Calculated properties

compound & symmetry & system & method & remark & result & experiment \\
\hline
Hf$_3$Nb$_2$C$_5$ & R$\bar{3}$m, no. 166 & - & PET-OMAD-S (machine-learned potential) & - & Hill shear modulus 162.7 GPa; aggregate Young's modulus Y (VRH) 401.2 GPa; C$_{11}$ 457.5 GPa; C$_{12}$ 134.1 GPa; C$_{13}$ 161.0 GPa; C$_{33}$ 424.8 GPa & - \\
MnFeNi$_2$(110) & Pmmm, no. 47 & slab thickness = 8.1 Å & DFT (PBEsol) & not the ground state & average nearest-neighbor distance ⟨d$_{NN}$⟩ 2.414 Å; film thickness measured between the outermost atomic centers 6.561 Å; shortest nearest-neighbor distance 2.389 Å & - \\
2H-tungsten telluride & P6$_3$/mmc, no. 194 & neutral Te vacancy (VTe), 24 atoms/cell & rev-vdW-DF2 & - & calculated widest DOS gap near the Fermi level E$_F$ 0.245 eV; calculated energy gap between occupied and unoccupied states 0.245 eV & WTe2 (Pmn21): band gap 0.07 eV (nanostructure, 1 layer, micro-focus laser ARPES at 30-40 K) \\
carbon & R$\bar{3}$m, no. 166 & 2D sheet, N = 2 layers & DFT-LDA & - & cleaving energy 0.2 J m-2 & - \\
GaAlO$_3$ & R32, no. 155 & neutral O vacancy (VO) (site 2 of 2), supercell size: 40 atoms, reference: pure elements & SevenNet-0 (machine-learned potential) & - & ΔE$_f$ 6.4 eV & - \\
SnS2 & Pbcn & - & DFT (PBEsol) & - & calculated E$_g$ 0.0 eV & SnS2 (P-3m1): band gap 2.31 eV \\
InGa$_3$As$_3$Sb & Cm, no. 8 & - & DFT (PBEsol) & - & shortest nearest-neighbor distance 2.419 Å & - \\
Sn$_2$S$_3$Se & Cm, no. 8 & - & PBE+D3(BJ) & doubtful & electron band mass 0.35 m_0 & - \\
nickel disilicide(0001) & P$\bar{3}$m1, no. 164 & slab thickness = 5.3 Å & DFT (PBEsol) & doubtful & density of states within about 0.2 eV of the Fermi energy 0.886 states/eV per atom & - \\
froodite (Bi$_2$Pd) & - & - & r2SCAN meta-GGA & doubtful: it includes the strain energy of another functional's geometry & heat of formation -0.2 eV per atom & - \\
MgCd$_2$ZnTe$_3$S & P1, no. 1 & - & PET-OMat-S (machine-learned potential) & - & mean atomic volume 31 Å^3/atom & - \\
RbZrFeAs2 & I-4m2 & - & MACE-MPA-0 (machine-learned potential) & doubtful: it relaxed to a cell whose proportions differ from the given one's by over 8% & heat of formation -0.5 eV per atom & - \\
TaAsBr & R3m, no. 160 & 2D sheet, N = 2 layers & PBE+D3(BJ) & - & average nearest-neighbor distance ⟨d$_{NN}$⟩ 2.607 Å; geometric thickness (center to center of the outermost atoms) 9.774 Å; mean interlayer distance 6.324 Å & - \\
CaBi$_2$(010) & Cmcm, no. 63 & slab thickness = 8.4 Å & DFT (PBEsol) & - & average nearest-neighbor distance ⟨d$_{NN}$⟩ 3.250 Å; film thickness measured between the outermost atomic centers 5.819 Å; shortest nearest-neighbor distance 3.243 Å & - \\
A7 antimony(11$\bar{2}$0) & - & slab thickness = 19.5 Å & DFT (PBE) & doubtful: it includes the strain energy of another functional's geometry & specific surface energy 0.4 J m-2 & - \\
CuAl2-type Zr$_2$Ni & - & - & PW91 & - & density of states within about 0.4 eV of the Fermi energy 1.172 states/eV per atom & - \\